## α-La$_{2}$S$_{3}$
r2SCAN+rVV10 results
formation energy: -2.5 eV/atom
expt.: formation enthalpy = -1184 kJ/mol

## Ti8Pt7Al15 (space group Imm2)
DFT (r2SCAN) results
mean Bader charge (Ti): 1.13 e
mean Bader charge (Pt): -4.33 e
mean Bader charge (Al): 1.42 e

## cubic YRh$_{2}$In (space group Fm-3m)
DFT (r2SCAN) results
electrons per atom (filled shells, Y 4d): 2.1
band centre from the Fermi level (filled shells, Y 4d): -3.03 eV
electrons per atom (filled shells, Rh 4d): 8.4
band centre from the Fermi level (filled shells, Rh 4d): -2.58 eV
electrons per atom (filled shells, In 5s): 1.1
band centre from the Fermi level (filled shells, In 5s): -6.51 eV

## monoclinic BaZn(SeO$_{3}$)$_{2}$ (space group P2$_{1}$/c)
r2SCAN shifted to the HSE06 gap results
refractive index at 589 nm (along b): 1.81
refractive index at 589 nm (at 10° from c): 1.83
refractive index at 589 nm (at 23° from a): 1.86

## tetragonal Ca$_{4}$ScSn$_{3}$ (space group I4/mcm)
DFT (r2SCAN) results
elastic constant (C11): 81.8 GPa
elastic constant (C12): 29.1 GPa
elastic constant (C13): 25.0 GPa
elastic constant (C33): 53.6 GPa
elastic constant (C44): 15.0 GPa
elastic constant (C66): 41.6 GPa

## double perovskite Ca2FeOsO6 (space group P21/c)
hybrid DFT (HSE06) results
sizes of the largest moments within atomic spheres (Fe): 4.00 μB
sizes of the largest moments within atomic spheres (Os): 1.36 μB

## triclinic V$_{4}$O$_{7}$F$_{5}$ (space group P1)
r2SCAN+U results
Neel temperature: 2.1 K
mean field temperature: 3.3 K
Curie Weiss temperature: -1.1 K
magnon bandwidth: 2.0 meV
fastest magnon speed: 1.3 km/s
slowest magnon speed: 0.36 km/s

## monoclinic BaCdGaF$_{7}$ (space group C2/c)
DFT (r2SCAN) results
electrons per atom (filled shells, Ga 4p): 0.6
band centre from the valence band top (filled shells, Ga 4p): -3.19 eV
electrons per atom (filled shells, F 2p): 5.7
band centre from the valence band top (filled shells, F 2p): -1.76 eV

## monoclinic Cs$_{2}$AcNp$_{3}$O$_{12}$ (space group C2/m)
r2SCAN+U results
theoretical least direct gap: 1.42 eV
theoretical band gap with spin-orbit coupling: 1.04 eV

## tetragonal Y$_{3}$ZrZn$_{4}$ (space group P4/mmm)
DFT (r2SCAN) results
volume: 21 Å³/atom

## tetragonal MgGa$_{2}$Al$_{2}$ (space group I4/mmm)
DFT (r2SCAN) results
absorption of a small sphere in water (400 to 700 nm): 4.7 μm²/μm³
absorption of a small sphere in water (700 to 1350 nm): 6.3 μm²/μm³

## monoclinic Rb$_{3}$Ta$_{2}$AsS$_{11}$ (space group Cc)
r2SCAN+rVV10 shifted to the HSE06 gap results
refractive index at long wavelengths: 2.36
electronic permittivity: 5.56
refractive index at 589 nm: 2.53
birefringence at long wavelengths: 0.223
birefringence at 589 nm: 0.308
Abbe number: 8.5

## orthorhombic Pd$_{2}$Se$_{3}$ (space group Pbcn)
DFT (r2SCAN) results
states at the Fermi level per eV per atom of its element (Pd 4d): 0.41
states at the Fermi level per eV per atom of its element (Se 4p): 0.47

## monoclinic Sc$_{2}$Rh$_{3}$Al$_{9}$ (space group C2/c)
DFT (r2SCAN) results
volume: 16 Å³/atom

## tetragonal NiPtZnAl (space group P4mm)
DFT (r2SCAN) results
mean Bader basin volume (Ni): 15.2 Å³
mean Bader basin volume (Pt): 20.5 Å³
mean Bader basin volume (Zn): 11.1 Å³
mean Bader basin volume (Al): 5.0 Å³

## orthorhombic La$_{3}$C$_{2}$Br$_{3}$ (space group C222$_{1}$)
r2SCAN+rVV10 results
sunlight absorbed by an opaque piece: 70 %
daylight through a 10 nm film: 49 %
width of hyperbolic range: 0.00 eV
mean interband ε2 from 800 to 2500 nm: 7.3